Computed values

r2SCAN+D3(BJ) gives ordered ZnS0.25Te0.75 (Amm2) a ΔH_f of -0.6 eV atom⁻¹. AM05 gives LaNiBi (F-43m) a bulk modulus B_0 of 79 GPa. rev-vdW-DF2 gives Ti2Rh (I4/mmm) (remark: without LO-TO splitting) an ω_max(Γ) of 338 1/cm. DFT-PBEsol predicts that Al2Se3 (R-3c) has a lowest zone-center optical phonon frequency (negative if imaginary) of 109.1 1/cm. rVV10 gives ZnSb2S (R3m) a ΔH_f of -0.3 eV atom⁻¹. DD-RSH-CAM predicts that ordered Mg0.4Cd0.2Zn0.4S (I-4m2) (+1.5% (001) biaxial strain) has a computed energy gap of 4.1 eV. DFT-r2SCAN gives Ga3BP3Sb (Amm2) (cell parameters taken from Al3BP3Sb) (remark: without LO-TO splitting) an ω_max(Γ) of 591 1/cm. DFT-r2SCAN gives TiMnMo (Imma) (remark: doubtful) an average DOS within approximately ±0.2 eV of the Fermi level of 0.580 states/eV per atom, a spin polarization near E_F of 28.87 % and a max. atomic spin moment m_s of 2.429 Bohr magnetons. AM05 gives Nb2Pt (I4/mcm) a lowest zone-center optical phonon frequency (negative if imaginary) of 88.72 1/cm. DFT-r2SCAN predicts that ordered Sn0.4Ge0.6 (R-3m) (remark: without LO-TO splitting) has an ω_max(Γ) of 267 1/cm. DFT-PBEsol predicts that Ni7Au (Fm-3m) has a volume of 11 Å³ per atom. PET-MAD-S 1.6+D3(BJ) (machine-learned potential) gives ordered Ga0.5Al0.5Te0.125Se0.875 (P3m1) a lowest zone-center optical phonon frequency (negative if imaginary) of 12.39 1/cm. rev-vdW-DF2 predicts that Ti2CuAl (Amm2) (cell parameters taken from Sc2CuAl) has an average DOS within approximately ±0.2 eV of the Fermi level of 1.496 states/eV per atom and an average band velocity magnitude at E_F of 1.828 10⁵ m/s. HSEsol gives NaAlSnO4 (I-4) (remark: doubtful) a harmonic mean of the directional hole effective masses of 4.304 mₑ. DFT-HSE06 predicts that CrMo3Ru2 (R-3m) ((11-20)-plane biaxial strain: +2.4%, cell clamped out of plane) has an E_strained − E_unstrained of 30.38 meV atom⁻¹ and a mean in-plane stress σ_∥ (positive = tensile) of 13.39 GPa. DFT-HSE06 predicts that RbTlPdF3Br (Pm) ((001)-plane biaxial strain: +2%, cell clamped out of plane) has a computed energy gap of 3.0 eV. DFT-HSE06 predicts that Cu2CdSiSe4 (Pmn21) (+3% axial strain along [010] at fixed cross-section) has a lowest zone-center optical phonon frequency (negative if imaginary) of 44.97 1/cm. BEEF-vdW gives AlSBr (Pmn21) a lowest zone-center optical phonon frequency (negative if imaginary) of 44.54 1/cm. DFT-HSE06 predicts that rhombohedral Sb (R-3m) (+3% biaxial strain in the (10-10) plane, other dimensions held) (remark: without LO-TO splitting) has an ω_max(Γ) of 166 1/cm. In the lab, unstrained Sb (rhombohedral beta-antimony, R-3m) shows a highest zone-centre phonon of 150.1 cm⁻¹ (Raman microscopy). DFT-HSE06 predicts that β-cristobalite-type GeO2 (I-42d) (+2.4% uniaxial strain along [001]) has a volume of 17 Å³ per atom. In the lab, unstrained GeO2 (P42/mnm) shows a volume of 9.21 Å³/atom (diffraction). MACE-MPA-0 (machine-learned potential) predicts that K2BaSnI6 (R3) has a lowest zone-center optical phonon frequency (negative if imaginary) of 28.84 1/cm. DFT-PBEsol gives CsNO3 (R3m) a C33 of 9.70 GPa, a C44 of 5.09 GPa, a Hill-averaged Poisson ratio of 0.328, a longitudinal sound speed in the polycrystalline material of 2.437 km/s, a transverse elastic wave velocity in the polycrystal of 1.234 km/s and a Debye temperature from elastic constants of 150.6 K. DFT-PBEsol gives MgSe2 (Pnnm) (cell parameters taken from MgTe2) a lowest zone-center optical phonon frequency (negative if imaginary) of 52.14 1/cm. DFT-HSE06 gives Na3In3SeS5 (P31m) (under 1 GPa) a computed energy gap of 2.8 eV.